{"compound": "Hf5As4", "space_group": "C2/m", "method": "DFT-r2SCAN", "total magnetic moment per atom [μ_B/atom]": 0.0}
{"compound": "LiCa2CeSeS3", "space_group": "Cmcm", "method": "DFT-r2SCAN", "V/N [Å³/atom]": 23}
{"compound": "AuHf30SbC15TeBr28", "space_group": "Cm", "system": "(001) slab", "method": "DFT-r2SCAN", "E_surf [J m⁻²]": 0.1}
{"compound": "Gd2NH3", "space_group": "Pn-3m", "method": "DFT-r2SCAN", "formation energy [eV per atom]": -0.9}
{"compound": "Sr4Al2Sb2Te3", "space_group": "P63/mmc", "method": "r2SCAN+rVV10", "ρ [g/cm³]": 4.63, "ΔE vs. competing phases [meV atom⁻¹]": 46, "E_coh per atom [eV per atom]": 3.90}
{"compound": "Ti9Ta11Sn2Ge6C16", "space_group": "R-3m", "method": "DFT-PBEsol", "total magnetic moment per atom [μ_B/atom]": 0.0}
{"compound": "Ra2PO2N2H", "space_group": "P212121", "method": "r2SCAN+D4", "calculated electronic band gap [eV]": 3.9}
{"compound": "CsSc4As2Te3", "space_group": "P-6m2", "method": "r2SCAN+rVV10", "total magnetic moment per atom [μ_B/atom]": 0.0}
{"compound": "YSc4SbAs4", "space_group": "I4/m", "method": "DFT-r2SCAN", "formation energy [eV per atom]": -1.5}
{"compound": "La2PdO4", "space_group": "I41/acd", "method": "DFT-HSE06", "V/N [Å³/atom]": 15, "experiment": "La2PdO4 (I4/mmm): volume 14.82 Å³/atom (diffraction)"}
{"compound": "Cu3MoAsSe3", "space_group": "Cm", "method": "DFT-r2SCAN", "total magnetic moment per atom [μ_B/atom]": 0.0}
{"compound": "BeCrO4", "space_group": "I-4", "method": "r2SCAN+rVV10", "formation energy [eV per atom]": -2.1}